{"compound": "Ag2Pd(SO4)2", "space_group": "No. 2", "system": "(011) surface plane, Ag termination above O, from the bulk band edges", "method": "HSE06", "conduction band minimum below the vacuum level [eV]": 3.8}
{"compound": "wurtzite ZnO", "space_group": "P63mc", "system": "(11-20) surface, ending in ZnO over ZnO, from the bulk band edges", "method": "r2SCAN", "conduction band minimum below the vacuum level [eV]": 5.0, "observed": "electron affinity = 4.38 eV ((11-20) face)"}